Computed values

Crystal, Space group, lab value, Method, Result
Ni2SbTe2, P6_3/mmc, -, r2SCAN+rVV10, plasma frequency 3.64 eV; rms Fermi velocity 4.96 ×10⁵ m/s; resistivity times mean free path 19.4 ×10⁻¹⁶ Ω m²; lowest plasma frequency 2.56 eV; highest plasma frequency 4.07 eV; resistivity times mean free path along best axis 15.6 ×10⁻¹⁶ Ω m²
Sr3TeSe2, Immm, -, r2SCAN + spin-orbit coupling, valence split off energy 0.60 eV; valence spin splitting 0.00 meV; valence spin splitting coefficient α 0.00 eV Å; conduction spin splitting 0.00 meV; conduction spin splitting coefficient α 0.00 eV Å
Ba2Sr3As4, P21/c, -, r2SCAN+rVV10, gap slope with pressure -32.7 meV/GPa; computed gap slope with log volume 1.32 eV; computed least direct gap slope with log volume 1.43 eV; hydrostatic bulk modulus 40.3 GPa
NaLi3CoTeO6, C2, -, r2SCAN+U, energy of formation -1.83 eV/atom
beta-NaFeO2, -, "NaFeO2 (R-3m): saturation moment per atom = 1.25 μB (in a saturating field, pulsed-field magnetization to 25 T)", r2SCAN+U, net moment 0.00 μB/atom
RaCuCmO2(BO3), P4bm, -, r²SCAN, net moment 0.00 μB per formula unit
CuZn(OH)3Cl, P2_1/m, -, r2SCAN+rVV10, elastic constant (C11) 106 GPa; elastic constant (C12) 43.5 GPa; elastic constant (C13) 19.9 GPa; elastic constant (C22) 108 GPa; elastic constant (C23) 22.4 GPa; elastic constant (C33) 56.7 GPa
ScTiAl2, P4/mmm, -, r²SCAN, states at the Fermi level per eV per atom of its element (Sc 3d) 0.63; states at the Fermi level per eV per atom of its element (Ti 3d) 0.69; states at the Fermi level per eV per atom of its element (Al 3p) 0.22
Cu2As2Se5, C2/m, -, r2SCAN+rVV10, states at the Fermi level 0.34 per eV per atom
LaMg3Ag2, C2/m, -, r²SCAN, unscreened plasma energy of free electrons 3.81 eV; least unscreened plasma energy over polarisations 3.08 eV; lowest plasmon 10.41 eV; plasmonic quality −ε1/ε2 at 633 nm 0.80; sunlight absorbed by an opaque piece 29 %; daylight through a 10 nm film 33 %
IrCu7Zn3, Cm, -, r²SCAN, "electrons per atom (filled shells, Ir 5d) 8.4; band centre from the Fermi level (filled shells, Ir 5d) -2.76 eV; electrons per atom (filled shells, Cu 3d) 9.8; band centre from the Fermi level (filled shells, Cu 3d) -3.10 eV; electrons per atom (filled shells, Zn 3d) 10; band centre from the Fermi level (filled shells, Zn 3d) -7.60 eV"
Fr4RbBr5, Immm, -, r2SCAN+rVV10, hole mass (along b) 2.1 m_e; hole mass (along a) 14 m_e; hole mass (along c) 25 m_e
Sn(SCN)F, Pnma, -, r2SCAN+rVV10 shifted to the HSE06 gap, onset of direct absorption at 1 per μm 3.93 eV; computed onset above band gap 0.37 eV; onset of direct absorption at 10 per μm 4.03 eV; direct absorption at 589 nm 0.00 per μm; efficiency of an ideal solar cell 0.5 μm thick by direct absorption 0.1 %
Y2Pt9Zn, P4/mmm, -, r²SCAN, permittivity at 633 nm (ε1) 13; permittivity at 633 nm (ε2) 24
WRhB, Cmcm, -, r²SCAN, mean Bader charge (W) 1.08 e; mean Bader charge (Rh) -0.48 e; mean Bader charge (B) -0.60 e
LiCoFeO4, Imma, -, r2SCAN+U, nearest neighbours (Fe–O) 1.86 Å; nearest neighbours (Co–O) 1.91 Å; nearest neighbours (Li–O) 1.92 Å
CaMn2O4, Cmcm, -, r2SCAN+U, electron density of states mass 0.88 m_e; effective density of conduction states at 300 K 2.1e+19 per cm³; distance to the next conduction band of its spin 0.10 eV; hole mass 1.0 m_e; hole density of states mass 5.0 m_e; effective density of valence states at 300 K 2.8e+20 per cm³
La5PdSn2, Pbam, -, r²SCAN, plasma frequency 1.54 eV; rms Fermi velocity 2.05 ×10⁵ m/s; resistivity times mean free path 45.1 ×10⁻¹⁶ Ω m²; lowest plasma frequency 1.07 eV; highest plasma frequency 2.15 eV; resistivity times mean free path along best axis 24.7 ×10⁻¹⁶ Ω m²
CoPd8, I4/mmm, -, r²SCAN, states at the Fermi level 0.97 per eV per atom
Sc3CuAl3, Imm2, -, r²SCAN, states at the Fermi level per eV per atom of its element (Sc 3d) 1.03; states at the Fermi level per eV per atom of its element (Cu 3d) 0.13; states at the Fermi level per eV per atom of its element (Al 3p) 0.29
AgAsTeO6, P-31c, -, r2SCAN shifted to the HSE06 gap, refractive index at 589 nm (across c) 2.04; refractive index at 589 nm (along c) 1.97
CsPN2, C2/c, -, r²SCAN, energy above hull 0.0 meV/atom; cohesive energy 4.09 eV/atom; density 4.02 g/cm³
NiIr, R-3m, -, r²SCAN, net moment 0.00 μB/atom
Ta2Si2O8(SO4), Cc, -, r²SCAN, nearest neighbours (S–O) 1.45 Å; nearest neighbours (Si–O) 1.61 Å; nearest neighbours (Ta–O) 1.86 Å
Ca2LaNbO6, R3, -, r²SCAN, quadrupole coupling size (Nb) 23.3 MHz; highest NQR line (Nb) 3.89 MHz
MgScHf2N4, Imma, -, r²SCAN, states at the Fermi level per eV per atom of its element (Sc 3d) 0.31; states at the Fermi level per eV per atom of its element (Hf 5d) 0.28; states at the Fermi level per eV per atom of its element (N 2p) 0.055
Cs2NpO2Br4, C2/m, -, r2SCAN+U, mean Bader basin volume (Cs) 40.0 Å³; mean Bader basin volume (Np) 16.7 Å³; mean Bader basin volume (O) 20.3 Å³; mean Bader basin volume (Br) 40.9 Å³
Mg2CrO4, C2/c, -, r2SCAN+U, electron density of states mass 2.7 m_e; effective density of conduction states at 300 K 1.1e+20 per cm³; distance to the next conduction band of its spin 0.00 eV; distance to the conduction bottom of the other spin 1.62 eV; hole mass 4.0 m_e; hole density of states mass 4.3 m_e
Ag14AuIn, Amm2, -, r²SCAN, computed band gap 0.00 eV
Ti2MoB6, P6/mmm, -, r²SCAN, elastic constant (C11) 657 GPa; elastic constant (C12) 102 GPa; elastic constant (C13) 146 GPa; elastic constant (C33) 457 GPa; elastic constant (C44) 243 GPa
ScHfFeCo, P4mm, -, r²SCAN, "sizes of spin moments (with spin-orbit coupling, Fe) 0.59 μB; sizes of spin moments (with spin-orbit coupling, Co) 1.12 μB; net spin moment (with spin-orbit coupling) 0.20 μB per formula unit"
InBr2F, Immm, -, r2SCAN+rVV10 shifted to the HSE06 gap, refractive index at 589 nm (along a) 2.03; refractive index at 589 nm (along b) 1.73; refractive index at 589 nm (along c) 2.00